DFT results

Task: estimate the r2SCAN result for cubic quadruple perovskite LaMn₇O₁₂.
Answer: ΔEf -2.3 eV per atom

Task: estimate the r2SCAN result for RaTiO3 (P63mc).
Answer: ΔEf -3.2 eV per atom

Task: estimate the PBE result for YCoC (P42/mmc).
Answer: average volume per atom 15 Å^3/atom

In experiments on FeBr2 (P-3m1), the saturation moment per atom is 1.416 μB (in a saturating field, 4.2 K, magnetization above the metamagnetic transition at 3.15 T).
Task: estimate the r2SCAN+rVV10 result for CdI2-type FeBr2 (P-3m1).
Answer: magnetisation μ0M 0.00 T

Task: estimate the r2SCAN result for CoBe3 (Pm-3m).
Answer: maximum on-site magnetic moment 1.17 μB, magnetisation μ0M 0.00 T, Fermi-level spin polarization magnitude 0.0 % and energy advantage of parallel spin alignment over the best alternative arrangement -72 meV per magnetic atom

Q: What does r2SCAN give for Zr₅GaSb₃ (P6₃/mcm)?
A: The ΔEf is -0.9 eV per atom.

Task: estimate the PBE result for WIr (Cmcm).
Answer: elastic shear modulus 77 GPa and elastic modulus 214 GPa

Q: What does r2SCAN+U give for FeB₃O₆ (P6₃/mmc)?
A: The magnetic moment is 0.0 μB per atom.

Task: estimate the r2SCAN+U result for NiCrSiO5 (C2/c).
Answer: maximum on-site magnetic moment 1.74 μB, magnetisation μ0M 0.00 T and energy advantage of parallel spin alignment over the best alternative arrangement -33 meV per magnetic atom

Q: What does r2SCAN+U give for Na₂MgMn₃Cl₁₁ (Cm)?
A: The density is 2.57 g/cc and the E_hull (compound itself excluded from the hull) is 36 meV atom⁻¹.

Task: estimate the r2SCAN+rVV10 result for CrBr₂F (Immm).
Answer: density 4.47 g/cc, E_hull (compound itself excluded from the hull) 27 meV atom⁻¹ and energy of cohesion 3.63 eV per atom

Task: estimate the r2SCAN result for NiCoS4 (P21/c).
Answer: ΔEf -0.4 eV per atom

Q: What does HSE06 give for FeOCl-type TiNI?
A: The computed band gap is 0.5 eV.

Q: What does PBE give for YNi₂Al₅ (Immm)?
A: The density is 4.31 g/cc, the E_hull (compound itself excluded from the hull) is 11 meV atom⁻¹, the energy of cohesion is 4.44 eV per atom and the DOS at EF is 0.31 per eV per atom.

Task: estimate the HSE06 result for ErCuS₂ (Pnma) (remark: 4f levels left out).
Answer: computed smallest direct band-gap energy Eg,dir 2.71 eV

Task: estimate the r2SCAN result for Sr2CoSbO6 (P4/m).
Answer: ΔEf -2.2 eV per atom

Task: estimate the r2SCAN+D4 result for NH₄Se₃F (P-1).
Answer: average volume per atom 15 Å^3/atom

Q: What does r2SCAN+rVV10 give for TiTaS4 (P312)?
A: The density is 5.10 g/cc, the E_hull (compound itself excluded from the hull) is -3 meV atom⁻¹, the energy of cohesion is 5.62 eV per atom and the DOS at EF is 0.41 per eV per atom.

Q: What does r2SCAN give for MgZr₃Nb₆ (P4/mmm)?
A: The ΔEf is 0.1 eV per atom.

Q: What does PBE give for YMgCu4 (F-43m)?
A: The average volume per atom is 16 Å^3/atom.

Task: estimate the r2SCAN+rVV10 result for NaAlS2 (I-42d).
Answer: computed smallest direct band-gap energy Eg,dir 4.31 eV

Task: estimate the r2SCAN+rVV10 result for Ho2SeS2 (C2).
Answer: ΔEf -2.3 eV per atom

Measurements on CaCrO4 (I41/amd) find a density of 3.12 g/cm³.
Q: What does r2SCAN give for CaCrO4 (I41/amd)?
A: The density is 3.17 g/cc, the E_hull (compound itself excluded from the hull) is -173 meV atom⁻¹ and the energy of cohesion is 5.35 eV per atom.

Task: estimate the PBE result for LiSc₂Sn₂ (P4/mbm).
Answer: density 4.86 g/cc, E_hull (compound itself excluded from the hull) 95 meV atom⁻¹, energy of cohesion 3.74 eV per atom and DOS at EF 0.70 per eV per atom

Q: What does r2SCAN give for MnH₂ (P4₁2₁2)?
A: The density is 3.19 g/cc, the E_hull (compound itself excluded from the hull) is 39 meV atom⁻¹ and the energy of cohesion is 2.64 eV per atom.

Q: What does HSE06 give for CsAuCl₂ (Pa-3)?
A: The computed smallest direct band-gap energy Eg,dir is 5.11 eV.

As measured, Cu3V2O8 (P21/c) has a volume of 11.40 Å³/atom (diffraction).
Q: What does r2SCAN give for Cu₃V₂O₈ (P2₁/c)?
A: The average volume per atom is 11 Å^3/atom.

Q: What does r2SCAN+U give for CoMnF4 (P2/m) (remark: the magnetic order is undecided)?
A: The maximum on-site magnetic moment is 4.24 μB, the magnetisation μ0M is 0.32 T and the energy advantage of parallel spin alignment over the best alternative arrangement is -11 meV per magnetic atom.

Q: What does r2SCAN give for ThScAl (I4/mmm)?
A: The average volume per atom is 26 Å^3/atom.

Task: estimate the r2SCAN+U result for Ca₂VTcO₆ (P2₁/c).
Answer: average volume per atom 11 Å^3/atom

Q: What does r2SCAN+rVV10 fit to orders, Monte Carlo give for Ni(NH₃)₂Cl₂ (Cm) (transition: Néel)?
A: The T_N from exchange constants fitted to spin-configuration energies is 131 K.

Task: estimate the r2SCAN result for Be₂Al (P6₃/mmc).
Answer: average volume per atom 10 Å^3/atom